Simulation summary

monoclinic NbLaBa2O6 (space group No. 12), (010) biaxial strain, ε = -1.6%; DFT (PBEsol); cell volume per atom: 15.5 Å3/atom; vs experiment: unstrained NbLaBa2O6 (C2/m): volume = 16.10 Å³/atom (diffraction)
Pb7Se6Te (space group C2/m); PET-OMat-S (machine-learned potential); cell volume per atom: 30.8 Å3/atom
orthorhombic NiFeB2 (space group No. 26); DFT (PBEsol); cell volume per atom: 7.7 Å3/atom
orthorhombic Pb2CaSrO6 (space group No. 44); DFT-LDA; cell volume per atom: 14.0 Å3/atom
monoclinic Al6IrTiMo (space group No. 3), P = 7.5 GPa; CHGNet 0.3.0 (machine-learned potential); cell volume per atom: 14.4 Å3/atom
monoclinic AlIn3Cu4O8 (space group No. 10); PET-OMAD-S (machine-learned potential); cell volume per atom: 12.7 Å3/atom
tetragonal AlAgMn2 (space group No. 123), (110)-layered antiferromagnetic order; DFT (PBEsol); cell volume per atom: 14.2 Å3/atom
trigonal Se; r²SCAN+rVV10; cell volume per atom: 26.9 Å3/atom; vs experiment: volume = 27.26 Å³/atom (diffraction)
cubic perovskite NbSrO3 (space group No. 221), -1% uniaxial strain parallel to [110]; DFT-LDA; cell volume per atom: 12.7 Å3/atom; vs experiment: unstrained NbSrO3 (Pnma): volume = 13.07 Å³/atom (diffraction)
tetragonal In2PAs (space group No. 115), (100) biaxial strain, ε = +2%; GFN1-xTB (tight binding); cell volume per atom: 27.8 Å3/atom
tetragonal Pd2NCl (space group No. 115); DFT-LDA; cell volume per atom: 14.5 Å3/atom
cubic AgCu3Br4 (space group No. 215); CHGNet 0.3.0+D3(BJ) (machine-learned potential) (remark: doubtful: the cell may not be fully relaxed); cell volume per atom: 23.7 Å3/atom